Simulation summary

When MnSO4 (Cmcm) is measured, the formation enthalpy is -1.8401 eV/atom (298 K, evaluated from literature data).
Task: estimate the r²SCAN result for MnSO4 (space group Imma, No. 74).
Answer: heat of formation -1.7 eV atom⁻¹

When TiC (Fm-3m) is measured, the volume is 10.13 Å³/atom (diffraction).
Q: What does r²SCAN give for rock-salt TiC (space group Fm-3m, No. 225)?
A: The cell volume per atom is 10 A^3/atom.

Task: estimate the r²SCAN result for Fe6GaGe (space group Fm-3m).
Answer: magnetic moment 1.9 μB per atom

Q: What does HSE06 give for Li5CuO4 (space group C2/m)?
A: The calculated direct band gap is 3.12 eV.

Task: estimate the r²SCAN result for VFeCo3B5 (space group P21/m).
Answer: cell volume per atom 8 A^3/atom

Q: What does r²SCAN give for Ag5Fe3Ga2S10 (space group Pm, No. 6)?
A: The density is 4.60 g/cm3, the energy above the lowest-energy combination of other phases is 27 meV per atom and the atomisation energy per atom is 3.67 eV atom⁻¹.

Q: What does GGA-PBE give for KBF4 (space group P6222, No. 180)?
A: The calculated direct band gap is 7.46 eV.

Task: estimate the r²SCAN result for TlNbF3 (space group Pm-3m, No. 221).
Answer: magnetic moment 0.0 μB per atom

Task: estimate the r2SCAN+U result for FeSbO4 (space group I41md, No. 109).
Answer: largest atom-resolved magnetic moment 4.00 Bohr magnetons, saturation magnetization 0.00 T and energy by which FM order is favored over the best competing order -102 meV per magnetic atom

Task: estimate the r2SCAN+U result for Li3Fe2O5 (space group Cc, No. 9).
Answer: calculated direct band gap 1.45 eV

Q: What does r²SCAN give for LiYbSb (space group P-62m, No. 189)?
A: The bulk elastic modulus is 41 GPa.

Task: estimate the PBEsol+DMFT at 600 K with a fixed double counting result for Fe2P-type Mn2P (space group P-62m) (double counting: fixed, kelvin: 600).
Answer: magnetic-ion contribution to the states at the poorer edge of the DMFT gap (0 if there is no gap or a wide band sets it) 0.0 %